At the PET-MAD-S 1.6 (machine-learned potential) level, C2SiSn in P-4m2, no. 115 shows a volume of 13.0 Å³/atom.

According to PBEsol, CuFeLa4O8 in Cmmm, no. 65 (-0.8% (010) biaxial strain) has a volume of 14.0 Å³/atom.

At the PBEsol level, GeV3C3Sn in Pmm2 (at 4 GPa) shows a volume of 13.9 Å³/atom.

According to PBEsol, gamma-C2S has a volume of 13.6 Å³/atom. Measurements on Ca2SiO4 (Pnma) find a volume of 13.72 Å³/atom (diffraction).

At the PBEsol level, Ag4O4V in I-4, no. 82 (+0.5% (100) biaxial strain) shows a volume of 14.4 Å³/atom.

At the PET-OMAD-S (machine-learned potential) level, CaC2-type strontium dicarbide (+1.5% [110] uniaxial strain) shows a volume of 18.6 Å³/atom. In experiments on unstrained SrC2 (I4/mmm), the volume is 19.09 Å³/atom (diffraction).

At the MACE-MPA-0 (machine-learned potential) level, CoO3Zn in R-3, no. 148 (+1% [0001] uniaxial strain) shows a volume of 9.7 Å³/atom.

According to PBEsol, CuGaW2O8 in P2 (-1.5% biaxial strain in the (100) plane) has a volume of 10.5 Å³/atom.

According to PBEsol, HfMnSi in Pnma, no. 62 has a volume of 14.6 Å³/atom.

According to PET-OMAD-S+D3(BJ) (machine-learned potential), CaMg2Sb2 in P-3m1, no. 164 (+0.75% (0001) biaxial strain) has a volume of 26.6 Å³/atom. When unstrained CaMg2Sb2 (P-3m1) is measured, the volume is 28.51 Å³/atom (diffraction).

At the PBE+U level, AgNiO4P in Pnma, no. 62 shows a volume of 11.4 Å³/atom.

According to PET-OMAD-S (machine-learned potential), Au3Cd in Pm-3m, no. 221 (at 3 gigapascals) has a volume of 17.1 Å³/atom. When Au3Cd (P4/mmm) at ambient pressure is measured, the volume is 17.46 Å³/atom (diffraction).

At the PBE level, C5Si5SnZr in Cm, no. 8 shows a volume of 13.2 Å³/atom.

According to r²SCAN, GeSi in Imm2, no. 44 has a volume of 21.4 Å³/atom.

At the PBEsol+D3(BJ) level, CCsN in Amm2, no. 38 shows a volume of 23.3 Å³/atom.

According to PBE+U, CuCrV2O8 in C2/m has a volume of 12.4 Å³/atom.